Simulation summary

r2SCAN meta-GGA gives TiIr₃ (space group #166) a formation energy from the elements of -0.27 eV/atom.
r2SCAN meta-GGA predicts that ReMnGe2 (space group P21/c) has a formation energy from the elements of 0.02 eV/atom.
r2SCAN meta-GGA predicts that Hf₂TaC₂N (space group #156) has a formation energy from the elements of -1.19 eV/atom.
r2SCAN meta-GGA predicts that LaMo₂Al₂₀ (space group #227) has a formation energy from the elements of -0.20 eV/atom.
r2SCAN+rVV10 gives YAgTe₂ (space group #156) (treated as non-magnetic) a formation energy from the elements of -1.05 eV/atom.
r2SCAN meta-GGA predicts that CuAuCdO (space group #99) has a formation energy from the elements of -0.63 eV/atom.
r2SCAN+rVV10 predicts that 2H-tantalum(IV) sulfide (space group #194) has a formation energy from the elements of -1.21 eV/atom. Experiment gives it a formation enthalpy of -354 kJ/mol (powder, Kubaschewski's thermochemical tables).
r2SCAN+rVV10 gives ScAg3Sb2 (space group P4mm) a formation energy from the elements of -0.35 eV/atom.
r2SCAN meta-GGA gives Cs₄Mg₃F₁₀ (space group #64) a formation energy from the elements of -3.44 eV/atom.
r2SCAN meta-GGA predicts that K₂GaAlS₄ (space group #82) has a formation energy from the elements of -1.33 eV/atom.
r2SCAN meta-GGA gives Cs3Ba2Mg3I13 (space group P63/m) a formation energy from the elements of -1.62 eV/atom.
r2SCAN+rVV10 gives LaTiSbS₆ (space group #11) a formation energy from the elements of -1.20 eV/atom.